Task: estimate the SevenNet-l3i5 (machine-learned potential) result for BiFeO3 (R3c) (+1% biaxial strain in the (10-10) plane).
Answer: volume 13.1 Å^3/atom
When unstrained BiFeO3 (R3c) is measured, the volume is 12.36 Å³/atom (296 K, diffraction).

Task: estimate the DFT-PBE result for LaCeBr6 (P-6) (-1% uniaxial strain along [11-20]).
Answer: volume 31.9 Å^3/atom

Task: estimate the PET-MAD-S 1.6 (machine-learned potential) result for RuCu$_3$Al$_8$ (C222).
Answer: volume 14.9 Å^3/atom

Task: estimate the DFT-r2SCAN result for cotunnite (PbCl2) (Pnma).
Answer: volume 26.6 Å^3/atom
In the lab, PbCl2 (Pnma) shows a volume of 25.91 Å³/atom (diffraction).